First-principles data

Crystal & Space group & System & measured & Functional & Remark & Result \\
\hline
GaScYN$_{3}$ & P3m1 & - & - & DFT (PBE) & - & Debye characteristic temperature from elastic data 492.9 K \\
SiGe & I$\bar{4}$m2 & -1.6% biaxial strain in the (001) plane & - & GFN1-xTB (tight binding) & - & average volume per atom 22.7 Å³/atom \\
SbAlNAs & P3m1 & - & - & PET-OMat-S (machine-learned potential) & without LO-TO splitting & highest Γ-point phonon frequency 581 cm-1 \\
In$_{2}$CN & P4/mmm & - & - & DFT (PBE) & - & E$_{form}$ 0.91 eV atom⁻¹ \\
CoRu$_{2}$Nb & P4/mmm & - & - & DFT (PBE) & - & length of lattice vector a 3.815 Å; c 3.811 Å; density 10.60 g/cm3; mean NN distance 2.696 Å \\
rocksalt titanium nitride & Fm$\bar{3}$m & - & - & SCAN & - & density of states within about 0.2 eV of the Fermi energy 0.406 states/eV per atom; mean magnitude of the group velocity on the Fermi surface 7.349 10⁵ m/s \\
Al$_{2}$In$_{2}$HgCdO$_{8}$ & Pm & - & - & DFT (PBE) & - & m$_{e}$* 0.19 m_0 \\
ZrSi$_{2}$N$_{4}$ & Cc & - & - & HSE06@PBE & - & theoretical smallest valence-to-conduction band gap at the same k-point 3.260 eV \\
NbMoSe4 & - & sheet, -1.6% biaxial strain in its plane & - & LDA (VWN) & - & density of states within about 0.2 eV of the Fermi energy 0.728 states/eV per atom \\
3R-copper indium oxide & - & - & volume 13.60 Å³/atom (diffraction) & r2SCAN+SOC & - & average volume per atom 13.7 Å³/atom \\
SnGaTa$_{6}$ & P$\bar{6}$m2 & - & - & PET-OMat-S (machine-learned potential) & - & E$_{form}$ 0.03 eV atom⁻¹ \\
V$_{3}$Al$_{3}$N$_{8}$ & P$\bar{6}$ & - & - & DFT (LDA) & - & E$_{form}$ -1.12 eV atom⁻¹ \\